HSE06+D3 run on As2S3 (space group P-1), +2% biaxial strain in the (001) plane, other dimensions held finished: average nearest-neighbour interatomic distance = 2.256 Å, smallest first-neighbour distance of arsenic = 2.252 Å, longest center-to-vertex distance in the As coordination polyhedron = 2.271 Å
PET-OMat-S (machine-learned potential) run on Nb5MoSn2 (space group P-4m2), -1% biaxial strain in the (001) plane finished: mean atomic volume = 18.3 A^3/atom
DFT (r2SCAN) run on Ga2TeS (space group P4/mmm) finished: mean density of states in a window of roughly ±0.2 eV centred on EF = 0.323 states/eV per atom, average electron speed at the Fermi level = 9.091 10⁵ m/s
hybrid DFT (HSE06) run on Ba5Bi2OSe (space group P4/mmm), on the lattice of Ba5Bi2OTe finished: B0 = 30 GPa
hybrid DFT (HSE06) run on Ag3AuIn8 (space group P422) finished: mean density of states in a window of roughly ±0.4 eV centred on EF = 0.316 states/eV per atom
HSEsol run on La2MnZnAs2S2 (space group P-4m2), +0.5% biaxial strain in the (100) plane finished: calculated Eg = 0.76 eV
evGW0@r²SCAN run on LiAg2PSe4 (space group I-4), on the lattice of LiAg2SbSe4 finished: calculated Eg = 1.97 eV
WC run on Ru7Ni (space group Fm-3m) (remark: doubtful) finished: mean density of states in a window of roughly ±0.2 eV centred on EF = 0.974 states/eV per atom
r²SCAN+rVV10 run on HfZr2S3Se3 (space group Cm), +1.6% biaxial strain in the (001) plane, other dimensions held (remark: doubtful) finished: conduction-band effective mass = 0.71 m₀
HSE06+D3 run on Si2H8N2 (space group P21/c), at 2 GPa finished: unit-cell edge length a = 5.082 Å, lattice constant b = 5.895 Å, c = 8.044 Å, density ρ = 1.381 g/cm³, average nearest-neighbour interatomic distance = 1.247 Å, average Si-site bond length (2 nearest neighbors) = 1.482 Å
hybrid DFT (HSE06) run on MnCo3Fe2Ni2 (space group P-4m2), on the lattice of MnCo3Pt2Ni2 finished: mean density of states in a window of roughly ±0.2 eV centred on EF = 0.262 states/eV per atom, near-EF spin polarization = -29.79 %, maximum atom-resolved spin moment = 3.981 μB
DFT (PBEsol) run on SnTiO3 (space group I4/m) finished: mean atomic volume = 14.1 A^3/atom
DFT (PBEsol) run on Hg3Zn5S6Se2 (space group P3m1), +1.6% biaxial strain in the (0001) plane, other dimensions held finished: total energy per atom referenced to zero strain = 4.450 meV/atom, mean biaxial stress (tension positive) = 2.089 GPa
DFT (r2SCAN) run on CrB-type TaB, +1% biaxial strain in the (001) plane finished: unit-cell edge length a = 3.315 Å, lattice constant b = 8.780 Å, c = 3.139 Å, density ρ = 13.94 g/cm³, average nearest-neighbour interatomic distance = 2.143 Å, smallest first-neighbour distance of tantalum = 2.405 Å [lab value: TaB (Cmcm): a = 3.28, b = 8.67, c = 3.15 Å (polycrystal, X-ray diffraction, on the paper's own axes); unstrained TaB (Cmcm): density 14 g/cm³ (ceramic, listed as bulk density)]
PBEsol+D3 run on C16F8I2 (space group P21/c), at 4 GPa (remark: doubtful) finished: mh* (harmonic average over directions) = 2.062 m₀
PBEsol+SOC run on Fe3Pt (space group P2/m) finished: mean density of states in a window of roughly ±0.2 eV centred on EF = 0.775 states/eV per atom, maximum atom-resolved spin moment = 2.690 μB, magnitude of the largest atomic orbital magnetic moment = 0.063 μB [lab value: Fe3Pt (Pm-3m): ordered moment 2.7 μB (for Fe)]
evGW0@r²SCAN run on C2F6S (space group P21/m) finished: calculated Eg = 9.37 eV
SCAN run on WTa3Te8 (space group P-6m2), at 8 GPa finished: mean density of states in a window of roughly ±0.4 eV centred on EF = 0.573 states/eV per atom
DFT (LDA) run on BaPbAu2As2 (space group P-3m1), +0.8% biaxial strain in the (11-20) plane finished: mean density of states in a window of roughly ±0.2 eV centred on EF = 0.173 states/eV per atom
DFT (PBEsol) run on Sc4RuPd2Zn (space group R-3m) (remark: without LO-TO splitting) finished: ω_max(Γ) = 254 cm^-1
PET-MAD-S 1.6 (machine-learned potential) run on BaRa2In3Si3H3 (space group R3) finished: E_f = -0.38 eV atom⁻¹
evGW0@r²SCAN run on TlTaF8 (space group Amm2) finished: calculated lowest direct band-gap energy E_dir = 5.496 eV, median ħω of optical transitions = 13.93 eV
GFN1-xTB (tight binding) run on SnSi4C3Ge2 (space group Imm2) finished: mean atomic volume = 16.3 A^3/atom
DFT (r2SCAN) run on Mn2Ni4PtPd (space group Pmmm), +2.25% biaxial strain in the (001) plane, other dimensions held finished: magnetic moment = 1.40 μ_B/atom